compound & space group & system & functional & remark & result & lab value \\
\hline
Cs$_2$NaTiCl$_6$ & Fm$\bar{3}$m, #225 & P = 6 GPa & PBEsol+DMFT & - & calculated energy band gap 0.8 eV & - \\
Ga2Al2NAs3 & P-4m2 & - & DFT (LDA) & - & volume 19 Å^3/atom & - \\
Sn$_2$GeS$_6$ & R$\bar{3}$, #148 & P = 2 GPa & rev-vdW-DF2 & - & conduction-band effective mass 0.33 m₀ & - \\
Ba$_2$HfOS$_3$ & Immm, #71 & - & rSCAN & doubtful: it includes the strain energy of another functional's geometry & enthalpy of formation -2.6 eV per atom & - \\
double perovskite Cs$_2$NaYbCl$_6$ & - & biaxially strained by +2.4% in the (001) plane & DFT-PBEsol & - & volume 31 Å^3/atom & - \\
Sc3CoIn2 & P4/mmm & - & DFT-r2SCAN & - & average DOS within approximately ±0.2 eV of the Fermi level 0.366 states/eV per atom; spin polarisation near the Fermi level -13.33 %; maximum site-projected spin moment 1.423 μ_B & - \\
RbK2Cu3P2 & R-3m & +0.75% uniaxial strain along [11-20] & DFT-HSE06 & - & calculated smallest direct gap 2.062 eV; E$_{strained}$ − E$_{unstrained}$ 0.111 meV atom⁻¹; uniaxial stress σ (positive in tension) 0.193 GPa & - \\
Ag$_2$SiSSe$_2$ & Cmc2$_1$, #36 & - & PET-OMAD-S (machine-learned potential) & - & enthalpy of formation -0.3 eV per atom & - \\
KSeO$_4$ & P$\bar{1}$, #2 & - & DFT-PBEsol & - & volume 18 Å^3/atom & - \\
Ta2ZrS2Se4 & P3m1 & - & DFT (LDA) & - & average DOS within approximately ±0.2 eV of the Fermi level 0.609 states/eV per atom & - \\
Ta$_2$O$_5$ & P$\bar{1}$, #2 & - & rev-vdW-DF2 & doubtful: a label or description may not fit the structure that was computed & volume 14 Å^3/atom & Ta2O5 (Pmmm): volume 12.73 Å³/atom (diffraction) \\
Sc$_3$Pt$_4$Zn$_2$ & C2/m, #12 & - & r²SCAN+rVV10 & - & calculated energy band gap 0.0 eV & - \\